Compound & Space group & Case & Functional & Remark & Result & lab value \\
\hline
orthorhombic NiSi$_2$ & Pnnm & - & MS-PBEl & - & N(E) within ~0.4 eV of E$_F$ 0.302 states/eV per atom & - \\
scheelite YNbO$_4$ & - & (001) biaxial strain, ε = +1.6% & DFT-r2SCAN & - & lowest zone-center optical phonon frequency (negative if imaginary) 117.8 cm⁻¹; average ε$_∞$ 4.391; orientationally averaged refractive index in the long-wavelength limit 2.096; double refraction (n$_e$ − n$_o$) -0.077 & - \\
tetragonal TiCu$_2$Pt$_2$ & I4/mmm & - & SCAN+rVV10 & - & enthalpy of formation -0.36 eV/atom & - \\
trigonal BaSrPd$_2$Zn$_2$ & P-3m1 & - & PET-OMAD-S (machine-learned potential) & - & lowest zone-center optical phonon frequency (negative if imaginary) 62.63 cm⁻¹ & - \\
Ta2WTi2C5 & P3m1 & - & PET-OMat-S (machine-learned potential) & - & mean atomic volume 11.0 Å3/atom & - \\
alpha-N & Pa-3 & - & HSE06+D3 & doubtful: two programs disagree under rev-vdW-DF2 & mean atomic volume 21.3 Å3/atom & - \\
monoclinic Cd$_2$Pb$_2$P$_3$Sb & C2 & using the Cd$_2$Sn$_2$P$_3$Sb cell parameters & PET-OMat-S (machine-learned potential) & - & lowest zone-center optical phonon frequency (negative if imaginary) 31.86 cm⁻¹ & - \\
cubic HfTaV$_4$ & F-43m & - & DFT (LDA) & - & N(E) within ~0.2 eV of E$_F$ 1.642 states/eV per atom & - \\
AgInC4P2N2 & Cmm2 & - & DFT-r2SCAN & - & calculated band gap 3.61 eV & - \\
tetragonal MgTaCo$_2$ & P4/mmm & (001) biaxial strain, ε = -0.8% & DFT-r2SCAN & - & N(E) within ~0.2 eV of E$_F$ 0.465 states/eV per atom; average Fermi velocity 3.925 10⁵ m/s; spin polarisation near the Fermi level 44.47 %; largest single-site spin moment (m$_{max}$) 0.991 Bohr magnetons; strain energy 1.828 meV per atom; mean biaxial stress (tension positive) -2.550 GPa & - \\
tetragonal Ga$_3$Al$_2$As$_5$ & I-4m2 & - & DFT-PBEsol & without LO-TO splitting & highest Γ-point phonon frequency 384 cm⁻¹ & - \\
monoclinic GaAlAs$_2$ & P2$_1$/m & using the GaAlP$_2$ cell parameters & DFT-HSE06 & - & calculated min. direct gap 0.720 eV & - \\
tetragonal NaBSiS$_4$ & I-4 & - & SevenNet-l3i5 (machine-learned potential) & - & elastic stiffness constant C$_{44}$ 21.20 GPa; Poisson's ratio from the Hill-averaged bulk and shear moduli 0.308; longitudinal acoustic velocity (polycrystalline average) 5.481 km s⁻¹; aggregate shear-wave velocity V$_S$ 2.887 km s⁻¹; Debye temperature from elastic constants 351.7 K & - \\
monoclinic Ag$_2$LuGaSe$_2$Te$_2$ & C2 & - & DFT-r2SCAN & - & enthalpy of formation -0.70 eV/atom & - \\
monoclinic Sr$_2$Si$_2$As$_3$P & C2 & - & HISS & doubtful & CBM effective mass 0.38 m_e & - \\
ScAu2Ga4 & R-3m & - & r²SCAN+SOC & - & enthalpy of formation -0.43 eV/atom & - \\
hexagonal Sc$_2$Cd & P6$_3$/mmc & - & r²SCAN-L & - & N(E) within ~0.2 eV of E$_F$ 0.739 states/eV per atom & - \\
TiRu2IrAl2 & Cmmm & - & r²SCAN+SOC & - & N(E) within ~0.2 eV of E$_F$ 0.328 states/eV per atom & - \\
CuAl2-type Ta2Ni & I4/mcm & - & optB86b-vdW & - & mean atomic volume 15.5 Å3/atom & volume = 15.69 Å³/atom (diffraction) \\
Ge5SSe2Te2 & R3m & +1% biaxial strain in the (0001) plane & PET-OMat-S (machine-learned potential) & - & mean atomic volume 25.2 Å3/atom & - \\
Y2Ru2Zn & Immm & +3.6% shear strain between [010] and [100] & HSEsol & - & N(E) within ~0.2 eV of E$_F$ 0.440 states/eV per atom; strain energy 3.609 meV per atom; shearing stress (τ) 1.652 GPa & - \\
cubic Cr$_3$W$_5$ & Im-3m & - & DFT-r2SCAN & - & crystal density 15.60 g/cm3; avg. NN distance r$_{NN}$ 2.649 Å; unit-cell parameter a 6.118 Å; average of the 8 shortest interatomic distances from the Cr site 2.649 Å & - \\
tetragonal Ag$_4$O$_3$ & I4$_1$/amd & - & r²SCAN+D3(BJ) & - & enthalpy of formation -0.11 eV/atom & - \\
tetragonal Sc$_3$Ti$_3$Ru$_2$Al$_4$ & I4/mmm & - & DFT-PBEsol & - & enthalpy of formation -0.48 eV/atom & - \\
rhombohedral B$_2$PSb & R3m & - & PET-OMat-S+D3(BJ) (machine-learned potential) & - & mean atomic volume 14.6 Å3/atom & - \\
Mg2BN2Br & C2/c & at 4 GPa & DFT-r2SCAN & without LO-TO splitting & highest Γ-point phonon frequency 1801 cm⁻¹ & - \\
SnHg6S3Te4 & Cm & - & PET-MAD-S 1.6 (machine-learned potential) & - & mean atomic volume 30.9 Å3/atom & - \\
trigonal BaCaCu$_2$Zn$_2$ & P-3m1 & using the BaCaAg$_2$Zn$_2$ cell parameters & DFT-r2SCAN & - & N(E) within ~0.2 eV of E$_F$ 0.617 states/eV per atom & - \\
tetragonal Y$_3$CoNi$_2$ & P4/mmm & - & DFT-HSE06 & - & net magnetic moment μ 0.26 μB per atom & - \\
tetragonal Ca$_6$MgCd$_3$In$_2$ & I4mm & - & HSE03 & - & N(E) within ~0.4 eV of E$_F$ 0.517 states/eV per atom & - \\
cubic TaNi$_2$ & Fd-3m & - & DFT (LDA) & - & mean atomic volume 12.2 Å3/atom & TaNi2 (I4/mmm): volume = 13.23 Å³/atom (diffraction) \\
orthorhombic Sr$_2$MgBi$_2$ & Cmc2$_1$ & - & DFT-PBEsol & without LO-TO splitting & highest Γ-point phonon frequency 233 cm⁻¹ & - \\